Calculated properties

2H-MoTe2, +2% [11-20] uniaxial strain; r2SCAN+rVV10 (remark: doubtful: two programs disagree under rev-vdW-DF2); κL along the c axis at 300 K 2.266 W/(m K); vs expt.: unstrained MoTe2 (P63/mmc): thermal conductivity = 2.5 W/(m K) (single crystal, along c, 300 K, TDTR)
h-BN (P63/mmc), +1.5% uniaxial strain along [1-100]; rVV10 (remark: doubtful); κL along the c axis at 300 K 7.645 W/(m K); vs expt.: unstrained BN (hexagonal, P63/mmc): thermal conductivity = 3 W/(m K) (along c, approximate value)